DFT results

Formula	Space group	Case	Method	Remark	Result	lab value
HfWO₄(010) surface	Cmmm, no. 65	film thickness 3.5 Å	DFT (r2SCAN)	-	surface formation energy 1.30 J/m^2	-
PdNiGeSi(010) surface	P2₁/m, no. 11	film thickness 3.4 Å	DFT-PBE	-	E_vac − E_F 4.45 eV	-
w-BN(112̄0) surface	P6₃mc, no. 186	film thickness 7.7 Å	DFT-PBE	-	mean NN distance 1.499 Å; distance between the top and bottom atomic planes of the slab 6.292 Å; minimum distance between any two atoms 1.417 Å	-
CdZnTe₂(112̄0) surface	P3m1, no. 156	film thickness 11.0 Å	PBE0@PBE	-	electron affinity (EA) 3.13 eV	-
Cs2ZrPAs	Immm	(100) surface, 10.3 Å film	DFT-PBE	-	surface formation energy 0.20 J/m^2	-
NbRu2Al	Fm-3m	-	DFT-PBEsol	-	mean atomic volume 14.4 Å³/atom	volume = 14.43 Å³/atom (diffraction)
CoNi₃Si₈	C2/m, no. 12	neutral silicon vacancy (V_{Si}) (site 1 of 4), 36-atom simulation cell, with respect to the elemental phases	PET-OMat-S (machine-learned potential)	-	formation energy E_f 1.23 eV	-
Cu₃VSe₄	P4̄3m, no. 215	neutral copper vacancy (Vac_{Cu}), 32-atom simulation cell, with respect to the elemental phases	DFT (r2SCAN)	-	formation energy E_f 1.08 eV	-
In₃Al₂NAs₄	Cm, no. 8	lead-for-aluminum substitution (Pb_{Al}) (site 2 of 2), 1 of 6 replaced	DFT-PBEsol	doubtful	substitution energy E_sub 1.74 eV	-
HfTi₂N₃(110) surface	I4/mmm, no. 139	film thickness 8.7 Å	WC	-	density of states within about 0.2 eV of the Fermi energy 0.461 states/eV per atom	-
W	-	(110)-oriented film, thickness ≈ 11 Å, Ti substituted for the outermost W	DFT-PBE	-	E_vac − E_F 4.36 eV	-
In₅AlPSb₅	P1, no. 1	-	DFT (LDA)	-	mean atomic volume 31.3 Å³/atom	-